Simulation summary

Y2MnZrS6 [R3], +1.6% biaxial strain in the (10-10) plane, other dimensions held | PBEsol | largest spin moment on one atom: 4.211 μB | energy relative to the unstrained cell: 5.072 meV/atom | mean in-plane stress, positive in tension: 2.350 GPa
cesium trichlorovanadate(II) (CsVCl$_{3}$) [No. 194], (0001) in-plane biaxial strain of +0.5% | PBEsol (remark: doubtful: the run may have ended in a false, metastable or unconverged electronic or spin state) | largest spin moment on one atom: 1.866 μB | energy relative to the unstrained cell: -0.111 meV/atom | mean in-plane stress, positive in tension: 0.199 GPa; vs measured: unstrained CsVCl3 (P63/mmc): ordered moment 1.97 μB (for V, neutron diffraction)